First-principles data

Q: What does r2SCAN+rVV10 give for Zn6Mn2As2Te5 [I-4m2]?
A: The calculated band gap is 0.76 eV.

Task: estimate the G0W0 with spin-orbit coupling result for S$_3$SnTl$_4$ [No. 33].
Answer: calculated band gap 1.20 eV

Q: What does r2SCAN give for CuRu [No. 164]?
A: The calculated band gap is 0.00 eV.

Q: What does r2SCAN+rVV10 give for As$_2$Au$_5$Ti$_2$ [No. 8]?
A: The calculated band gap is 0.00 eV.

Q: What does r2SCAN+U+rVV10 give for Bi$_2$HfNiO$_6$ [No. 14]?
A: The calculated band gap is 3.23 eV.

Q: What does HSE06 give for GeLi$_8$N$_2$O$_3$ [No. 119]?
A: The calculated band gap is 3.86 eV.

Q: What does r2SCAN give for BCuS$_2$ [No. 33]?
A: The calculated band gap is 2.40 eV.
Experimentally, BCuS2 (I-42d) has a band gap of 3.61 eV (powder, UV-Vis diffuse reflectance).

Q: What does r2SCAN give for CaBi [P63/mmc] (no spin)?
A: The calculated band gap is 0.00 eV.